When orthorhombic CsAgCuTaTe₄ (Ama2) is calculated with HSE06, the calculated band gap is 2.0 eV.

When orthorhombic LiAl₂TaN₄ (Pmn2₁) is calculated with HSE06, the calculated band gap is 4.6 eV.

When monoclinic Dy₂ScAlO₆ (P2₁/c) is calculated with HSE06 (remark: 4f levels left out), the calculated band gap is 6.3 eV.

When hexagonal SiSe (P6₃mc) is calculated with HSE06, the calculated band gap is 2.5 eV.

We ran PBEsol on monoclinic La₂RuIrB₂ (P2₁) and found that its calculated band gap is 0.0 eV.

We ran r²SCAN+rVV10 on triclinic HfTiO₄ (P-1) and found that its calculated band gap is 3.6 eV. In experiments on HfTiO4 (orthorhombic, Pbcn), the optical gap is 3.42 eV (film, as deposited, indirect allowed transition, XPS Hf:Ti 0.48:0.52, optical absorption).

We ran DD-r²SCANH with spin-orbit coupling on rhombohedral Mg₂ZrSnO₆ (R3) and found that its calculated band gap is 6.5 eV.

When rhombohedral ZnGaPS (R3m) is calculated with HSE06, the calculated band gap is 1.5 eV.

We ran HSE06 on orthorhombic CuInSeS (I2₁2₁2₁) and found that its calculated band gap is 1.0 eV. As measured, CuInSeS (alloy, I-42d) has a band gap of 1.2 eV.

When tetragonal Mn₂FeAg₃ (P4/nmm) is calculated with r2SCAN, the calculated band gap is 0.0 eV.

When monoclinic Cd₂Ge₂AsP₃ (C2) is calculated with G0W0 with spin-orbit coupling, the calculated band gap is 1.3 eV.

When NaZnP (P4/nmm) is calculated with DD-r²SCANH with spin-orbit coupling, the calculated band gap is 1.9 eV.

We ran DD-RSH-CAM on hexagonal Be₉O₆N₂ (P6₃/mmc) and found that its calculated band gap is 7.7 eV.

When monoclinic Ca₂W₃O₈ (Cm) is calculated with r²SCAN+U, the calculated band gap is 1.8 eV.

We ran r2SCAN on monoclinic MgAl₂SiN₄ (Pc) and found that its calculated band gap is 4.6 eV.

When Pb2TiO3(TeO3) (R3) is calculated with HSE06, the calculated band gap is 3.9 eV.